Computed values

fluorite-type SrCl2 [Fm-3m] / DFT-PBE / theoretical least direct gap: 5.52 eV; vs experimental value: band gap = 7.5 eV
Li3N [P6/mmm] / RPBE / theoretical least direct gap: 1.16 eV
Bi2CdS4 [C2/m], using the r2SCAN-rVV10 relaxed structure / B3LYP / theoretical least direct gap: 2.53 eV
zero-dimensional perovskite Cs4PbBr6 [R-3c], using the r2SCAN-rVV10 relaxed structure / TASK / theoretical least direct gap: 5.32 eV; vs experimental value: optical gap = 3.9 eV (Pb2+ A-band transition energy)
wurtzite ZnS, with r2SCAN cell and atomic positions / r2SCAN0 / theoretical least direct gap: 4.46 eV; vs experimental value: band gap = 3.91 eV (2H, 2 K, gap at Gamma)
perovskite CaSnO3 / BLYP / theoretical least direct gap: 2.21 eV
BiPS4 [Ibca], using the r2SCAN-rVV10 relaxed structure / DD-r2SCANH with spin-orbit coupling / theoretical least direct gap: 2.08 eV
BiCuOSe [P4/nmm] / HSEsol / theoretical least direct gap: 1.29 eV
ZrSiO4 [I4_1/amd], with r2SCAN cell and atomic positions / CAM-B3LYP / theoretical least direct gap: 10.10 eV
SrBi2O6 [P-31m], with r2SCAN cell and atomic positions / DFT-HSE06 / theoretical least direct gap: 2.91 eV
olivine-type Mg2GeSe4, with r2SCAN cell and atomic positions / mTASK / theoretical least direct gap: 2.85 eV; vs experimental value: band gap = 2.02 eV (orthorhombic, single crystal)
La3CuO2S3 [Pnma] / HSEsol / theoretical least direct gap: 1.74 eV
B2 CsI, using the r2SCAN-rVV10 relaxed structure / LC-ωPBE / theoretical least direct gap: 9.91 eV; vs experimental value: band gap = 6.4 eV (host lattice of activated phosphor)
chalcopyrite CdGeAs2 [I-42d], using the r2SCAN-rVV10 relaxed structure / evGW0 / theoretical least direct gap: 0.47 eV; vs experimental value: band gap = 0.53 eV (chalcopyrite, 298 K)
orthorhombic BaBr2 [Pnma], on the r2SCAN+rVV10 structure / HSE06 with spin-orbit coupling / theoretical least direct gap: 5.16 eV
Tl2O3 [Ia-3] / DFT-HSE06 / theoretical least direct gap: 0.28 eV; vs experimental value: band gap = 1.6 eV (avicennite)